Calculated properties

## C$_{14}$H$_{24}$CoN$_{2}$O$_{15}$As$_{4}$ (C2/c), at the lattice parameters of C$_{14}$H$_{24}$CoN$_{2}$O$_{15}$P$_{4}$
LDA+U results
net magnetic moment: 0.05 μB/atom

## Nb3ZrSi2Sn2 (P-6m2)
hybrid DFT (HSE06) results
remark: doubtful
density of states within about 0.4 eV of the Fermi level: 0.399 states/eV per atom

## Cs$_{2}$PdBi$_{2}$ (Cmcm)
DFT-PBEsol results
computed smallest direct gap: 0.657 eV

## Na$_{2}$Ba$_{2}$UO$_{2}$S$_{4}$ (P$\bar{1}$)
DFT-PBEsol results
hole mass (harmonic mean over directions): 1.619 m_e

## Ag4HgGe2O7 (Cc)
hybrid DFT (HSE06) results
computed smallest direct gap: 1.135 eV

## C$_{8}$H$_{18}$N$_{2}$O$_{4}$ (C2/m), at 4 gigapascals
r²SCAN+D3(BJ) results
longest distance from H to its first shell of neighbours: 1.090 Å
change in volume: -14.68 %

## C26H18N4Ni (Cmc21), at 6 GPa
r²SCAN+rVV10 results
volume: 7.5 Å³/atom
experimental value: C26H18N4Ni (Cmc21) at ambient pressure: volume 9.38 Å³/atom (150 K, diffraction)

## CuIn$_{5}$ (P4/mmm), (100) plane strained biaxially by -4.5%, remaining dimensions unchanged
DFT-PBEsol results
density of states within about 0.2 eV of the Fermi level: 0.431 states/eV per atom
energy relative to the unstrained cell: 35.83 meV/atom
mean in-plane stress, positive in tension: -6.524 GPa

## Hf$_{3}$Zr$_{2}$VN$_{6}$ (P3m1)
hybrid DFT (HSE06) results
volume: 11.2 Å³/atom

## Ba$_{4}$Zn$_{6}$TlCdSn$_{8}$ (I$\bar{4}$2m)
DFT-PBEsol results
volume: 26.0 Å³/atom

## Ga$_{4}$Al$_{3}$As$_{7}$ (R3)
GFN1-xTB (tight binding) results
bulk modulus: 61 GPa

## Hf2Ru (I4/mmm)
DFT (r2SCAN) results
density of states within about 0.2 eV of the Fermi level: 0.941 states/eV per atom
mean Fermi velocity: 3.509 10⁵ m/s

## LiScTaCoCu$_{2}$Al$_{3}$ (Pm), biaxially strained by -0.8% in the (001) plane
PET-MAD-S 1.6 (machine-learned potential) results
volume: 14.9 Å³/atom

## TaNbO5 (Pmc21)
hybrid DFT (HSE06) results
computed band gap: 3.99 eV

## Ge3As2Sb (C2/m), -1.5% biaxial strain in the (001) plane
rev-vdW-DF2 results
energy relative to the unstrained cell: 4.100 meV/atom
mean in-plane stress, positive in tension: -1.721 GPa

## Ta$_{2}$HgBr$_{6}$ (C2/m)
r²SCAN+D3(BJ) results
formation energy: -0.94 eV/atom